When cubic MgTiIrGa [F-43m, #216] is calculated with TM, the reciprocal of the direction-averaged inverse hole effective mass is 0.713 mₑ.
We ran WC on monoclinic Ca5NbO6 [C2/m, #12] (+2.4% uniaxial strain along [100], other dimensions held) and found that its DOS within ~0.4 eV of EF is 0.484 states/eV per atom.
When cubic FeSi [Pm-3m, #221] (+2% biaxial strain in the (110) plane, other dimensions held) is calculated with r²SCAN (remark: without LO-TO splitting), the highest optical phonon frequency at Γ is 327 cm^-1. In the lab, unstrained FeSi (cubic B20, P213) shows a highest zone-centre phonon of 454 cm⁻¹ (single crystal, 4 K, far-infrared reflectivity).
We ran Stillinger-Weber (force field) on trigonal Hg3Zn3S4Se2 [P3m1, #156] and found that its bulk modulus K is 74 GPa.